| Formula | Symmetry | System | Method | Remark | Result | lab value |
|---|---|---|---|---|---|---|
| Ta2CoAl4 | Cm | - | PET-OMat-S (machine-learned potential) | - | shear modulus (Hill average) 52.03 GPa; Young's modulus (Hill average) 137.9 GPa; Poisson's ratio (Hill average) 0.326; longitudinal speed of sound in a polycrystal 4.973 km/s; transverse speed of sound in a polycrystal 2.530 km/s; elastic Debye temperature 339.0 K | - |
| rhombohedral intermetallic Hf2LuCo9 | R-3m, No. 166 | - | PET-OMat-S (machine-learned potential) | - | shear modulus (Hill average) 65.12 GPa; Young's modulus (Hill average) 170.5 GPa; elastic constant C11 236.2 GPa; elastic constant C12 116.7 GPa; elastic constant C13 92.70 GPa; elastic constant C33 264.9 GPa | - |
| tetragonal intermetallic CoPd4Ni2Ag | P4mm, No. 99 | - | EAM (force field) | - | shear modulus (Hill average) 48.80 GPa; Young's modulus (Hill average) 132.9 GPa; elastic constant C11 239.1 GPa; elastic constant C12 99.39 GPa; elastic constant C13 142.8 GPa; elastic constant C33 187.8 GPa | - |
| HfFeCoSi | P4222 | - | PET-OMat-S (machine-learned potential) | - | shear modulus (Hill average) 41.40 GPa; Young's modulus (Hill average) 115.2 GPa; elastic constant C11 207.6 GPa; elastic constant C12 193.4 GPa; elastic constant C13 141.6 GPa; elastic constant C33 221.6 GPa | - |
| Ca3N2 | P63/mmc | - | PBEsol | - | shear modulus (Hill average) 31.28 GPa; Young's modulus (Hill average) 81.94 GPa; elastic constant C11 115.2 GPa; elastic constant C12 71.86 GPa; elastic constant C13 43.16 GPa | - |
| cubic intermetallic HfIrSn | F-43m, No. 216 | - | PET-OMat-S (machine-learned potential) | - | shear modulus (Hill average) 19.18 GPa; Young's modulus (Hill average) 54.98 GPa; energy relative to the P-62m structure 10.95 meV/atom; Poisson's ratio (Hill average) 0.433; longitudinal speed of sound in a polycrystal 3.590 km/s; transverse speed of sound in a polycrystal 1.234 km/s | - |
| rhombohedral intermetallic Ag5NiSn2 | R3m, No. 160 | - | PET-OMat-S (machine-learned potential) | - | shear modulus (Hill average) 10.16 GPa; Young's modulus (Hill average) 29.24 GPa; elastic constant C11 111.7 GPa; elastic constant C12 75.69 GPa; elastic constant C13 53.89 GPa; elastic constant C33 134.4 GPa | - |
| monoclinic ReMoPBi3 | Cm, No. 8 | - | MACE-MPA-0 (machine-learned potential) | - | shear modulus (Hill average) 27.14 GPa; Young's modulus (Hill average) 70.75 GPa; Poisson's ratio (Hill average) 0.303; longitudinal speed of sound in a polycrystal 2.825 km/s; transverse speed of sound in a polycrystal 1.501 km/s; elastic Debye temperature 179.3 K | - |
| orthorhombic intermetallic PtCoAl | Pnma, No. 62 | - | MACE-MPA-0 (machine-learned potential) | - | shear modulus (Hill average) 68.07 GPa; Young's modulus (Hill average) 181.8 GPa; energy relative to the C2/m structure 16.67 meV/atom; Poisson's ratio (Hill average) 0.335; longitudinal speed of sound in a polycrystal 4.886 km/s; transverse speed of sound in a polycrystal 2.432 km/s | - |
| Pb4HgSeTe4 | I4/mmm | - | GFN1-xTB (tight binding) | - | shear modulus (Hill average) 43.05 GPa; Young's modulus (Hill average) 111.2 GPa; elastic constant C11 148.6 GPa; elastic constant C12 122.6 GPa; elastic constant C13 1.26 GPa; elastic constant C33 255.4 GPa | - |
| HfGeN2O | I4mm | - | SevenNet-0+D3(BJ) (machine-learned potential) | - | shear modulus (Hill average) 36.44 GPa; Young's modulus (Hill average) 100.7 GPa; elastic constant C11 170.3 GPa; elastic constant C12 136.7 GPa; elastic constant C13 105.2 GPa; elastic constant C33 249.3 GPa | - |
| monoclinic TaNb5C3Te6 | Cm, No. 8 | on the lattice of TaNb5C3Se6 | rVV10 | doubtful: a control may not isolate what it is meant to, or may not be quite as described | shear modulus (Hill average) 70.05 GPa; Young's modulus (Hill average) 182.2 GPa | - |
| TiW2TaC4 | P2/m | - | PET-OMat-S (machine-learned potential) | - | shear modulus (Hill average) 176.8 GPa; Young's modulus (Hill average) 446.9 GPa; Poisson's ratio (Hill average) 0.264; longitudinal speed of sound in a polycrystal 6.605 km/s; transverse speed of sound in a polycrystal 3.743 km/s; elastic Debye temperature 564.1 K | - |
| La2TeS | R-3m | - | PET-OMat-S (machine-learned potential) | - | shear modulus (Hill average) 28.20 GPa; Young's modulus (Hill average) 73.54 GPa; elastic constant C11 97.07 GPa; elastic constant C12 36.90 GPa; elastic constant C13 51.97 GPa; elastic constant C33 86.37 GPa | - |
| tetragonal rubidium cadmium lead telluride (Rb2CdPbTe4) | I-42m, No. 121 | on the lattice of Rb2CdGeTe4 | PBEsol | doubtful: the smearing may have much effect on the result | shear modulus (Hill average) 7.06 GPa; Young's modulus (Hill average) 19.03 GPa; elastic constant C44 3.29 GPa | - |
| tetragonal intermetallic LaCrRh6 | P4/mmm, No. 123 | - | MACE-MPA-0 (machine-learned potential) | - | shear modulus (Hill average) 68.00 GPa; Young's modulus (Hill average) 179.9 GPa; elastic constant C11 252.2 GPa; elastic constant C12 131.7 GPa; elastic constant C13 125.5 GPa; elastic constant C33 250.0 GPa | - |
| orthorhombic titanium vanadium germanide (Ti4V2Ge5) | Ibam, No. 72 | - | PET-OMat-S (machine-learned potential) | - | shear modulus (Hill average) 95.68 GPa; Young's modulus (Hill average) 233.2 GPa; Poisson's ratio (Hill average) 0.218; longitudinal speed of sound in a polycrystal 6.412 km/s; transverse speed of sound in a polycrystal 3.849 km/s; elastic Debye temperature 510.1 K | - |
| cubic intermetallic PuMg2 | Fd-3m, No. 227 | - | PET-OMat-S (machine-learned potential) | - | shear modulus (Hill average) 21.42 GPa; Young's modulus (Hill average) 53.78 GPa; elastic constant C11 64.74 GPa; elastic constant C12 22.59 GPa; elastic constant C44 21.65 GPa; Poisson's ratio (Hill average) 0.255 | - |
| CrCuPd6 | P4/mmm | - | MACE-MPA-0 (machine-learned potential) | not the ground state | shear modulus (Hill average) 59.37 GPa; Young's modulus (Hill average) 157.1 GPa; elastic constant C11 245.5 GPa; elastic constant C12 74.19 GPa; elastic constant C13 125.8 GPa; elastic constant C33 186.0 GPa | - |
| triclinic C16H22Br6F2N2Pb | P-1, No. 2 | - | rVV10 | - | shear modulus (Hill average) 3.62 GPa; Young's modulus (Hill average) 9.94 GPa; Poisson's ratio (Hill average) 0.372 | - |
| rhombohedral intermetallic VPt2Al4 | R-3m, No. 166 | - | MACE-MPA-0 (machine-learned potential) | not the ground state | shear modulus (Hill average) 80.84 GPa; Young's modulus (Hill average) 206.8 GPa; elastic constant C11 272.4 GPa; elastic constant C12 111.9 GPa; elastic constant C13 89.14 GPa; elastic constant C33 277.9 GPa | - |
| orthorhombic yttrium tantalum iridium antimonide (YTaIr2Sb2) | Pmn2_1, No. 31 | - | PET-MAD-S 1.6 (machine-learned potential) | - | shear modulus (Hill average) 55.45 GPa; Young's modulus (Hill average) 144.8 GPa; Poisson's ratio (Hill average) 0.305; longitudinal speed of sound in a polycrystal 4.152 km/s; transverse speed of sound in a polycrystal 2.198 km/s; elastic Debye temperature 262.4 K | - |
| quartz-type GeO2 | - | - | PBEsol | - | shear modulus (Hill average) 24.26 GPa; Young's modulus (Hill average) 59.91 GPa; elastic constant C11 55.71 GPa; elastic constant C12 22.03 GPa; elastic constant C13 23.28 GPa | C11 = 64 GPa (single crystal, Brillouin scattering), C12 = 22 GPa (single crystal, Brillouin scattering), C13 = 32 GPa (single crystal, Brillouin scattering); GeO2 (amorphous, vitreous): shear modulus = 18.1 GPa (298 K), Young's modulus = 43.3 GPa (298 K) |
| hexagonal indium zirconium carbide (InZr3C2) | P6_3/mmc, No. 194 | - | PET-OMat-S (machine-learned potential) | - | shear modulus (Hill average) 87.11 GPa; Young's modulus (Hill average) 213.0 GPa; elastic constant C11 273.2 GPa; elastic constant C12 78.64 GPa; elastic constant C13 54.83 GPa; elastic constant C33 234.3 GPa | - |
| cubic intermetallic CrCo | Pm-3m, No. 221 | on the lattice of CrAl | MACE-MPA-0 (machine-learned potential) | - | shear modulus (Hill average) 34.90 GPa; Young's modulus (Hill average) 92.43 GPa; Poisson's ratio (Hill average) 0.324 | - |
| cubic intermetallic MgZrPdCd | F-43m, No. 216 | - | PET-OMat-S (machine-learned potential) | - | shear modulus (Hill average) 31.06 GPa; Young's modulus (Hill average) 84.01 GPa; elastic constant C11 117.4 GPa; elastic constant C12 83.61 GPa; elastic constant C44 46.62 GPa; Poisson's ratio (Hill average) 0.352 | - |
| tetragonal ordered ZrVSi0.5Ge0.5 | I4mm, No. 107 | - | PET-OMat-S (machine-learned potential) | - | shear modulus (Hill average) 73.52 GPa; Young's modulus (Hill average) 189.2 GPa; elastic constant C11 194.3 GPa; elastic constant C12 152.5 GPa; elastic constant C13 87.90 GPa; elastic constant C33 288.6 GPa | - |
| Zr2TiGe2 | P4/mbm | - | PET-OMAD-S (machine-learned potential) | - | shear modulus (Hill average) 66.47 GPa; Young's modulus (Hill average) 168.6 GPa; elastic constant C11 196.9 GPa; elastic constant C12 84.18 GPa; elastic constant C13 90.16 GPa; elastic constant C33 168.5 GPa | - |
| tetragonal ordered ReCoPdGa0.5Al0.5 | P-4m2, No. 115 | - | PET-OMat-S (machine-learned potential) | - | shear modulus (Hill average) 51.05 GPa; Young's modulus (Hill average) 141.6 GPa; elastic constant C11 233.5 GPa; elastic constant C12 205.1 GPa; elastic constant C13 170.6 GPa; elastic constant C33 330.6 GPa | - |
| Mo4Mn5CrCo2 | C2/m | - | PET-OMat-S (machine-learned potential) | - | shear modulus (Hill average) 106.0 GPa; Young's modulus (Hill average) 278.2 GPa; Poisson's ratio (Hill average) 0.312; longitudinal speed of sound in a polycrystal 6.460 km/s; transverse speed of sound in a polycrystal 3.374 km/s; elastic Debye temperature 486.7 K | - |
| tetragonal intermetallic HfPd9Ga2 | P4/mmm, No. 123 | on the lattice of HfPd9Sn2 | PET-MAD-S 1.6 (machine-learned potential) | - | shear modulus (Hill average) 46.19 GPa; Young's modulus (Hill average) 122.4 GPa; elastic constant C11 166.2 GPa; elastic constant C12 99.38 GPa; elastic constant C13 91.42 GPa; elastic constant C33 150.8 GPa | - |
| HgGaAlSe3Te | P1 | - | r²SCAN | - | shear modulus (Hill average) 19.70 GPa; Young's modulus (Hill average) 49.99 GPa; Poisson's ratio (Hill average) 0.269; longitudinal speed of sound in a polycrystal 3.328 km/s; transverse speed of sound in a polycrystal 1.871 km/s | - |